Simulation summary

B at the Si position (site 2 of 6) in ordered Sn₀.₂₅Si₀.₇₅ in R3m (sublattice concentration 1/24) was studied in PBEsol, where its lattice parameter a equals 3.978 Å, its lattice parameter c equals 39.66 Å, its mean dopant–neighbour distance over the 4 closest atoms equals 2.202 Å and its volumetric strain based on volume per atom equals -2.838 %.
The (100) face of CoNiSi₂ in Pmn2₁ (film thickness 7.9 Å) was studied in PBE, where its WF equals 4.6 eV.
Within PBE, the (111) face of bcc gold (film thickness 8.6 Å) is found to have a WF of 5.0 eV. In the lab, Au (fcc, Fm-3m) shows a work function of 5.31 eV ((111) face).
Si at the N position (site 2 of 6) in In₂AlN₃ in Cm (with 16.7% silicon) was studied in r2SCAN+D3(BJ)-ATM, where its calculated E_LUMO − E_HOMO equals 0.000 eV.
Within HSEsol, cadmium sulfide in P6₃/mmc is found to have a calculated energy gap of 1.4 eV. Experiment gives CdS (P63mc) a band gap of 2.4 eV (bulk).
Within PBEsol, the neutral Hf vacancy in Hf₂TaC₃ in P3̄m1 (24-atom supercell, referenced to the pure elements) is found to have a formation enthalpy of 8.2 eV.
Within optB88-vdW, Fe₂CoPd in Pmma is found to have a density of states N(E) averaged over approximately E_F ± 0.4 eV of 0.773 states/eV per atom, a spin polarization near the Fermi level of -59.42 % and a highest spin moment of any atom of 2.888 Bohr magnetons.
The neutral Ti vacancy (6-fold site) in Ti₃C₂Si in P6₃/mmc (48-atom supercell, referenced to the pure elements) was studied in PET-OMat-S (machine-learned potential), where its formation enthalpy equals 7.2 eV.
Within PBEsol, the (001) face of Ni₃Al₄ in C2/m (film thickness 6.2 Å) is found to have a WF of 4.7 eV.
Within r²SCAN, Ta3NbCr8 in P3m1 is found to have a formation energy per atom of 0.1 eV per atom.
Within HSE06@PBE, a 2D sheet of CdI2-type tin diselenide (layer number N = 1) is found to have a calculated energy gap of 1.4 eV. Measurements on bulk SnSe2 (1T layered hexagonal (trigonal), P-3m1) find a band gap of 1.0 eV (optical absorption).
Neutral P on the As site in In₄PAsSb₂ in R3m (supercell size: 32 atoms) was studied in PBEsol (remark: doubtful), where its density of states N(E) averaged over approximately E_F ± 0.4 eV equals 0.071 states/eV per atom.